Computed values

| Compound | Symmetry | System | Theory | Remark | Result | lab value |
|---|---|---|---|---|---|---|
| ordered Ga0.75Al0.25As | P3m1 | (11-20) facet, 10.1 Å thick film | PBEsol | - | calculated band gap 1.3 eV | Ga0.75Al0.25As (alloy, F-43m): band gap 1.81 eV (film, 300 K, direct, reflectivity) |
| Al3P2As | Imm2 | (100) facet, 3.9 Å thick film | LDA | - | mean distance to the nearest neighbour 2.303 Å; distance between the film's outermost nuclei 2.596 Å; shortest distance between two atoms 2.280 Å | - |
| Ti3Co3Ge2Si | P-6 | - | r²SCAN | - | calculated band gap 0.0 eV | - |
| BaZnAsF | P4/nmm | neutral vacant Zn site, supercell of 32 atoms | PBE0 | doubtful | net spin moment of the cell 0.000 μB | - |
| Hf2ZrSe6 | C2/m | 2D slab, 2-layer stack | LDA | - | electron affinity 5.5 eV | - |
| CoFe | Imma | (001) facet, 15.9 Å thick film | PBEsol | - | density of states within about 0.2 eV of the Fermi level 0.762 states/eV per atom; spin polarisation near the Fermi level -58.59 %; largest spin moment on one atom 2.811 μB | - |
| NbWO4 | Cmmm | (010) facet, 3.6 Å thick film | PBE | - | mean distance to the nearest neighbour 1.976 Å; distance between the film's outermost nuclei 2.654 Å; shortest distance between two atoms 1.928 Å | - |
| ordered In0.2Ga0.8Sb | R3m | (11-20) facet, 8.8 Å thick film | PBEsol | - | surface energy 0.5 J/m² | - |
| Ta3Nb3CN2 | P3 | - | PET-MAD-S 1.6 (machine-learned potential) | - | volume 14 Å³ per atom | - |
| MoSe2 | - | V substituting for Mo in a sheet, 25% V | r²SCAN | - | height between the outermost atoms 3.349 Å; mean distance from the doped site to its 6 nearest neighbours 2.491 Å; change in area per atom 0.561 % | - |
| BeGePAs | R3m | (11-20) surface, 9.5 Å film | PBE | - | ionization potential 5.0 eV | - |
| SnGeSiN4 | P21/m | (100) facet, 14.2 Å thick film | HSE06+D3(BJ) | doubtful: the gap is so narrow that the bands may be crossed or inverted | calculated band gap 0.0 eV | - |
| CdZnSSe | P3m1 | under -1.5% of biaxial strain in the (0001) plane (on the ordered crystal's own axes) | LDA | - | lattice constant a 3.895 Å; lattice constant c 6.757 Å | - |
| Ti2SO | Imm2 | (010) surface, 6.1 Å film | SevenNet-0 (machine-learned potential) | - | surface energy 1.0 J/m² | - |
| ordered Mg0.5Zn0.5O | Ama2 | (100) facet, 14.8 Å thick film | PBE | - | ionization potential 5.6 eV | - |
| SiSSe | P3m1 | 2D slab, 5-layer stack | r2SCAN+D3(BJ) | doubtful | electron affinity 6.1 eV | - |
| BeSnAs2 | R3m | - | PET-MAD-S 1.6 (machine-learned potential) | - | lowest optical phonon at the zone centre (negative if imaginary) 61.11 cm⁻¹ | - |
| zinc-blende InAs | F-43m | neutral In interstitial, 32-atom cell, In-rich | PBE | - | formation energy 2.6 eV | - |
| HfZrWN3 | Imm2 | (010) facet, 6.7 Å thick film | PET-OMat-S (machine-learned potential) | - | surface energy 1.0 J/m² | - |
| ordered ZnSe0.5Te0.5 | R3m | (11-20) facet, 4.2 Å thick film | PBE0@PBE | - | calculated band gap 3.9 eV | bulk ZnSe0.5Te0.5 (alloy, F-43m): band gap 2.12 eV |
| ordered HfTe0.5Se0.5S | - | 2D slab | PBEsol | - | ionization potential 5.4 eV | - |
| 6H-ZnS | P63mc | neutral vacant Zn site (site 3 of 3), supercell of 36 atoms | optB88-vdW | - | net spin moment of the cell 0.019 μB; largest spin moment on one atom 0.003 μB | - |
| Cu2NiO4 | Imma | - | PBE | - | density of states within about 0.4 eV of the Fermi level 0.690 states/eV per atom | - |
| PbF2 | P41212 | - | SevenNet-0 (machine-learned potential) | doubtful: it relaxed to a cell whose proportions differ from the given one's by over 8% | volume 20 Å³ per atom | PbF2 (Fm-3m): volume 18.02 Å³/atom (diffraction) |